First-principles data

When KMg3Ti2Sb3O15 (P-3) is calculated with r2SCAN+rVV10, the average volume per atom is 11.6 Å³ per atom. We ran r2SCAN on Ca2ZnAlO3(PO4) (P21) and found that its average volume per atom is 12.9 Å³ per atom. When alpha-germanium monosulfide is calculated with r2SCAN+rVV10, the average volume per atom is 20.9 Å³ per atom. In the lab, it shows a volume of 20.48 Å³/atom (diffraction). When Sc2Be17 (R-3m) is calculated with r2SCAN, the average volume per atom is 9.4 Å³ per atom.